* FeGe(OH)6 [P1]: revTPSS mean atomic volume 7.7 Å³ per atom
* NaLiHSiB3O8 [P21/c]: r2SCAN+D3 incompressibility 58 GPa
* jeppeite (Ti6K2O13): revTPSS ΔHf -2.96 eV/atom
* V2ZnBa2O8 [P2_1/c, no. 14]: revTPSS mean atomic volume 15.3 Å³ per atom [measured: volume = 15.12 Å³/atom (diffraction)]